Computed values

| Crystal | Space group | Case | Method | Remark | Result | experiment |
|---|---|---|---|---|---|---|
| AuCuSb2O2Se2 | P-4m2, tetragonal | - | TM | - | mean density of states in a window of roughly ±0.2 eV centred on EF 0.041 states/eV per atom | - |
| CdBr2 | - | sheet, +2% uniaxial strain in its plane, at right angles to a shortest lattice vector | LDA | - | lowest ω_opt(Γ) (< 0 if imaginary) 79.27 cm^-1 | - |
| Hf2N | I41/amd | on the lattice of Ti2N | r²SCAN | - | mean density of states in a window of roughly ±0.2 eV centred on EF 0.352 states/eV per atom | - |
| Nb8Ru3Cu5 | P4mm, tetragonal | - | OFR2 | - | mean density of states in a window of roughly ±0.4 eV centred on EF 0.751 states/eV per atom | - |
| Cd6S5Te | R3, rhombohedral | at 1.5 gigapascals | PET-MAD-S 1.6+D3(BJ) (machine-learned potential) | - | mean atomic volume 26 Å³/atom | - |
| Nb8Mo6FeNi | Fmmm | - | r²SCAN | - | lattice parameter along the a axis 6.418 Å; b-axis lattice constant 8.984 Å; c lattice constant 17.90 Å; density 9.226 g/cc; average nearest-neighbor distance 2.713 Å; shortest Ni–neighbor distance in the first coordination shell 2.721 Å | - |
| GdNiMg4Ge2 | R-3m | - | PBEsol | - | mean density of states in a window of roughly ±0.2 eV centred on EF 0.397 states/eV per atom; near-EF spin polarization 2.60 %; highest spin magnetic moment among all atomic sites 6.783 μB | - |
| NaGaTe2 | R-3m, rhombohedral | - | HSE06 | - | theoretical bandgap energy 0.0 eV | - |
| MnRh | Pm-3m | spins 120° spiral | PBEsol | - | mean density of states in a window of roughly ±0.4 eV centred on EF 0.971 states/eV per atom; highest spin magnetic moment among all atomic sites 3.392 μB; energy relative to the ferromagnetically initialized state 2.996 meV per Mn atom | MnRh (tetragonal CuAu (L1_0) type, P4/mmm): ordered moment = 2.3 μB (for Mn, 77 K, neutron diffraction) |
| LiAgMoO4 | I-4, tetragonal | - | PBEsol | - | formation energy -1.7 eV per atom | - |
| Li2Bi2O2SSe | P4mm, tetragonal | - | r2SCAN+D3(BJ) | - | mean atomic volume 17 Å³/atom | - |
| Ba2IrO4 | I4/mmm, tetragonal | +1% equibiaxial strain in (001) | HISS+SOC | - | theoretical bandgap energy 0.0 eV | Ba2IrO4 (I4/mmm): band gap = 0.11 eV (film, 295 K, optical absorption edge) |
| BaAg2 | Cmmm, orthorhombic | - | MACE-MPA-0 (machine-learned potential) | - | mean atomic volume 31 Å³/atom | BaAg2 (Imma): volume = 27.99 Å³/atom (293 K, diffraction) |
| Sc2SSe2 | R3m, rhombohedral | - | DD-RSH-CAM | - | theoretical min. direct gap 3.215 eV | - |
| Ni2Sn3 | P-3m1, trigonal | - | HSE06 | doubtful: it includes the strain energy of another functional's geometry | formation energy -0.1 eV per atom | - |
| As4SiS8 | F-43m | at 4.5 GPa | r²SCAN | - | lattice parameter along the a axis 10.20 Å; density 3.657 g/cc; average nearest-neighbor distance 2.291 Å; average distance from the Si site to its 4 nearest neighbors 2.105 Å | - |